DFT results

With r²SCAN, we obtain for a (11-22) slab of Sc4Zr2Tc3Al3 intermetallic (space group P-3m1) a surface energy of 1.96 J/m2.
Calculations on GaZnLu2GeAsO2 (space group R3m) with r²SCAN yield a net moment of 0.00 μB/atom.
Calculations on Li8Sb (lithium antimonide) (space group P-3m1) with r²SCAN yield a density of 1.74 g/cm³, an energy above competing phases of 22 meV/atom, a cohesive energy of 1.99 eV/atom and a states at Fermi level of 0.26 per eV per atom.
With strained cells' stresses (r2SCAN), we obtain for Sn2CuCo2Hf2Li (space group R3m) (temperature: 300, bands: hse06, carriers: holes, doping: 19) a longitudinal modulus, as AMSET was given it of 230 GPa.
Calculations on HgP2 (mercury phosphide) (space group Pna21) (temperature: 600, bands: hse06, carriers: holes, doping: 19) with AMSET without the carriers' screening of phonons (r2SCAN's bands fitted to HSE06's, with spin-orbit coupling) yield a Seebeck coefficient with 10¹⁹ holes per cm³ at 600 K by AMSET of 440 μV/K, a peak power factor with holes at 600 K by AMSET of 23.1 μW/(cm K²), a peak power factor with holes at 600 K by AMSET along the best axis of 30.1 μW/(cm K²), a ratio of the best axis's peak power factor with holes at 600 K by AMSET to the worst axis's at that doping of 2.5 and a peak figure of merit with holes at 600 K for an assumed lattice of 0.83.
Calculations on ordered Ga0.2Al0.8As (space group R3m) with r2SCAN+rVV10 yield a net moment of 0.00 μB/atom.
With r²SCAN, we obtain for Pa2Fe3Co intermetallic (space group P63/mmc) a calculated band gap of 0.00 eV.
With r2SCAN+rVV10, we obtain for V2PdBaNa2O8 (space group P-1) a calculated band gap of 1.80 eV.
Calculations on vanadium(IV) oxide (VO2) (space group P4/nmm) with r2SCAN+U yield a shear modulus of 46 GPa and a Young's modulus of 115 GPa.
Calculations on CrSiS3 (space group P-1) with r2SCAN+rVV10 yield a volume of 19.1 Å³/atom.
Calculations on Na2LuS2 (sodium lutetium sulfide) (space group P-3m1) with vdW-DF-cx yield a volume of 25.5 Å³/atom.
With Boltzmann equation in r2SCAN, we obtain for ZrSn3O8 (zirconium tin oxide) (space group Pmmm) (temperature: 300) a mean lattice thermal conductivity at 300 K by the Boltzmann equation in r2SCAN of 31.80 W/(m K), a lattice thermal conductivity in its worst direction at 300 K by the Boltzmann equation in r2SCAN of 26.21 W/(m K), a ratio of the best direction's lattice thermal conductivity to the worst's at 300 K by the Boltzmann equation in r2SCAN of 1.60, a mean width of the phonons, as a share of their frequency, at 300 K by the Boltzmann equation in r2SCAN of 1.00 % and a share of the lattice thermal conductivity that is tunnelling between modes at 300 K by the Boltzmann equation in r2SCAN of 1.00 %.
With r²SCAN, we obtain for Ti4Nb3Al intermetallic (space group Im-3m) a largest atomic moment of 0.78 μB, a magnetisation of 0.00 T, a size of the spin polarisation at Fermi level of 0.00 % and a lead of parallel spins over the best other order of -19 meV per magnetic atom.
With r2SCAN+rVV10, we obtain for SnSb2Te4 (space group R3m) a net moment of 0.00 μB/atom.
Measurements on Sr2Nb2O7 (Cmc21) find a highest zone-centre phonon of 864.9 cm⁻¹ (300 K, Raman scattering). With r²SCAN, we obtain for Sr2Nb2O7 (space group Cmc21) (remark: without LO-TO splitting) a top optical phonon of 859 cm-1.
Calculations on the (100) surface of Mg2Hf3O8 (space group P4332) with r²SCAN yield an ionization energy of 5.94 eV.
With r2SCANh, we obtain for KHI2 (space group I4/mcm) a net moment of 0.00 μB/atom.
With r²SCAN, we obtain for Y4Cu2Cd3 intermetallic (space group P2/m) an energy of formation of -0.32 eV/atom.
With DD-r2SCANH, we obtain for NaScTi2O6 (sodium scandium titanium oxide) (space group P21/m) a calculated band gap of 6.26 eV.
Calculations on LaTe2S (space group Cmcm) with r2SCAN+rVV10 yield a net moment of 0.00 μB/atom.
With Boltzmann equation in PET-MAD, on a structure that the potential relaxed and DFT didn't, with Se's mass set to 32.1, we obtain for ordered MgSe0.5S0.5 (space group R-3m) (temperature: 300, mass of: Se, mass: 32.1) a share of the lattice thermal conductivity that is tunnelling between modes at 300 K by the Boltzmann equation in a learned potential, with one element's mass changed of 4.55 %, a share of the heat-carrying phonons' scattering that is by four-phonon collisions at 300 K by the Boltzmann equation in a learned potential, with one element's mass changed of 20.3 %, a free path beyond which half of the heat is carried at 300 K by the Boltzmann equation in a learned potential, with one element's mass changed of 9.8 nm, a lattice thermal conductivity along a at 300 K by the Boltzmann equation in a learned potential, with one element's mass changed of 7.48 W/(m K), a lattice thermal conductivity along b at 300 K by the Boltzmann equation in a learned potential, with one element's mass changed of 7.48 W/(m K) and a lattice thermal conductivity along c at 300 K by the Boltzmann equation in a learned potential, with one element's mass changed of 8.72 W/(m K).
With r²SCAN, we obtain for NaZnAlS3 (space group Cc) a net moment of 0.00 μB/atom.
With r2SCAN, quasi-harmonic to first order, we obtain for MnGeO4 (space group Cmmm) a mean linear thermal expansion at 300 K by r2SCAN of 5.1 10⁻⁶/K, a mean linear thermal expansion from 300 to 1000 K by r2SCAN of 6.8 10⁻⁶/K, a mean Grüneisen parameter at 300 K by r2SCAN of 1.22 and a thermal pressure coefficient at 300 K by r2SCAN of 3.73 MPa/K.
With r2SCAN+rVV10, harmonic, we obtain for CuTi3Zr2ScTe2 (space group Amm2) (element: Te) a lowest optical phonon at Γ (negative if imaginary) by r2SCAN of 108 cm⁻¹, a highest phonon at Γ without the LO shift by r2SCAN of 273 cm⁻¹, a lowest phonon among the waves that double the cell (negative if imaginary) by r2SCAN of 74 cm⁻¹, a most imaginary phonon (negative, or 0 if there is none) by r2SCAN of 0 cm⁻¹, a top of the phonon spectrum by r2SCAN of 301 cm⁻¹ and a mean phonon frequency by r2SCAN of 178 cm⁻¹.